Simulation summary

Within DFT (LDA), a (1 0 0) slab of ordered Si₀.₅Ge₀.₅ (Iba2, #45) (10.2 Å slab, dangling bonds saturated with H) is found to have an electron affinity of 4.06 eV. Within SCAN, an atomically thin sheet of Pb₂SO is found to have an electron affinity of 2.91 eV. Within DFT-PBE, an atomically thin sheet of WSSe (R3m, #160) (layer count 1) (remark: doubtful) is found to have an electron affinity of 3.93 eV. When MoTe2 (P63/mmc) is measured, the electron affinity is 4.14 eV (film, 5.6 nm, UPS valence edge combined with the Tauc gap). An atomically thin sheet of 2H-molybdenum(IV) telluride (P6₃/mmc, #194) (3-layer stack) was studied in rev-vdW-DF2, where its electron affinity equals 4.15 eV. Within rev-vdW-DF2, an atomically thin sheet of ordered Sn₀.₅Ge₀.₅S (Pmc2₁, #26) (2-layer stack) (remark: doubtful) is found to have an electron affinity of 4.11 eV. Within DFT (LDA), a sheet of AuTlI4 (P21/c) (1 layer) is found to have an electron affinity of 5.47 eV. An atomically thin sheet of 1T-hafnium(IV) sulfide (2-layer stack) was studied in optB86b-vdW, where its electron affinity equals 5.34 eV. A (112̄0) slab of CuPt-type In₀.₅Ga₀.₅P (film thickness 4.0 Å) was studied in DFT-PBEsol, where its electron affinity equals 4.31 eV. Within PBE+D3(BJ), an atomically thin sheet of BiSbSeTe₂ (R3m, #160) (2-layer stack) (remark: doubtful) is found to have an electron affinity of 4.14 eV. Experimentally, CuGaSe2 (I-42d) has an electron affinity of 4 eV. A (1 1 0) slab of chalcopyrite CGSe (film thickness 6.0 Å) was studied in DFT (LDA), where its electron affinity equals 4.70 eV. The (11-20) surface of CdGeO3 (R-3c) (5.3 Å film) was studied in HSE06@PBE, where its electron affinity equals 4.69 eV. An atomically thin sheet of BiSb₇S₆Se₆ was studied in rVV10 (remark: doubtful), where its electron affinity equals 4.69 eV. A (0 0 1) slab of rutile germanium(IV) oxide (P4₂/mnm, #136) (film thickness 4.3 Å) was studied in HSE06@PBE, where its electron affinity equals 6.14 eV. Within DFT-PBEsol, a (112̄0) slab of PbSb2O6-type calcium metaantimonate (P3̄1m, #162) (film thickness 7.9 Å) is found to have an electron affinity of 5.48 eV. An atomically thin sheet of ordered In₀.₅Ga₀.₅Se (Pm, #6) (layer count 1) was studied in DFT (LDA), where its electron affinity equals 4.35 eV. Within r2SCAN+D3(BJ), a sheet of Na2H6SnO6 (R-3) (1 layer) is found to have an electron affinity of 1.67 eV. Within DFT (LDA), an atomically thin sheet of MoSSe (P6₃mc, #186) (2-layer stack) (remark: doubtful) is found to have an electron affinity of 3.65 eV. In experiments on HfO2 (phase not stated), the electron affinity is 2.5 eV. A (0 0 1) slab of m-hafnium(IV) oxide (film thickness 10.3 Å) was studied in HSEsol, where its electron affinity equals 3.00 eV. The (11-20) surface of InAl2P3 (P3m1) (4.0 Å film) was studied in PBE+D3, where its electron affinity equals 3.89 eV. A (112̄0) slab of LiCuCl₂ (P3m1, #156) (film thickness 7.8 Å) was studied in DFT (r2SCAN), where its electron affinity equals 2.68 eV. In experiments on InSe (layered, R3m), the electron affinity is 4.45 eV (few layers). An atomically thin sheet of 3R-indium(II) selenide (3-layer stack) was studied in HSE06@PBE, where its electron affinity equals 4.41 eV. When CdTe (cubic, F-43m) is measured, the electron affinity is 4.28 eV. The (110) surface of zinc-blende CdTe (F-43m) (6.9 Å film) was studied in revPBE+D3, where its electron affinity equals 3.43 eV. An atomically thin sheet of Hf₂TiSnS₈ (P2/m, #10) (layer count 1) was studied in DFT (LDA), where its electron affinity equals 6.09 eV. Experimentally, AlN (P63mc) has an electron affinity of 1.9 eV. The (10-10) surface of wurtzite AlN (P63mc) (8.1 Å film) was studied in DFT-PBE, where its electron affinity equals 3.06 eV.